First-principles data

We ran DFT (PBEsol) on hexagonal CoGeMn (P6₃/mmc) (-2% equibiaxial strain in (0001)) and found that its density of states within about 0.2 eV of the Fermi level is 0.825 states/eV per atom, its spin polarisation near the Fermi level is -14.66 %, its largest spin moment on one atom is 2.375 μB, its energy relative to the unstrained cell is 15.18 meV/atom and its mean in-plane stress, positive in tension is -10.45 GPa. As measured, CoGeMn (hexagonal Ni2In-type, P63/mmc) has an ordered moment of 2.4 μB (for Mn, NMR).

We ran LAK on L11 CuNi and found that its mean Fermi velocity is 4.855 10⁵ m/s and its largest spin moment on one atom is 0.680 μB.